Simulation summary

Within r2SCANh, half-Heusler LiCaP (F-43m) is found to have a calculated Eg^dir of 3.01 eV and a density of 1.90 g/cm³. Within r2SCAN, tetragonal CsS2Tb (I4/mcm) is found to have a formation energy of -1.90 eV atom⁻¹. Within r2SCAN with independent particles and HSE06's gap, at 589 nm, rhombohedral Ba2CdO2S (R3m) (gap: HSE06, wavelength: 589, thickness: 500) is found to have a n(589 nm) of 2.14 and an optical anisotropy Δn (589 nm) of 0.110. In the lab, CaPtGa (Pnma) shows a volume of 20.14 Å³/atom (diffraction). CaPtGa (Pnma) was studied in PBE, where its mean atomic volume equals 20.3 A^3/atom. Within r2SCAN, tetragonal AsCuKO4 (I-4) (element: K) is found to have an avg. E_bind of K in the lattice of 4.46 eV atom⁻¹, an average open-circuit voltage (OCV) for full potassium removal of 4.46 V, a volume change upon potassium uptake relative to the potassium-free structure of 37.5 %, an energy above competing phases after complete K removal of 124 meV/atom and an average voltage for complete potassium deintercalation of 4.46 V. Within r2SCAN+U, monoclinic Co2O5V (C2/c) is found to have a calculated Eg^dir of 1.66 eV. Within r2SCAN+rVV10, orthorhombic Be2KO3Rb (Pnma) is found to have a G-modulus of 20 GPa and a Young's modulus of 54 GPa. hexagonal AgF2Na (P63/mmc) was studied in HSE06, where its calculated Eg^dir equals 3.84 eV. monoclinic Fe2LiO3 (C2/m) was studied in r2SCAN+U, where its density equals 4.99 g/cm³. orthorhombic Bi3Ca2Rb3Sr (Pmmn) was studied in PBE, where its formation energy equals -0.70 eV atom⁻¹. Within HSE06, CdZnB2O5 (Pc) is found to have a calculated Eg^dir of 4.26 eV. orthorhombic AsErTe (Pnma) was studied in r2SCAN, where its density equals 8.28 g/cm³ and its ΔE vs. competing phases equals -3 meV/atom.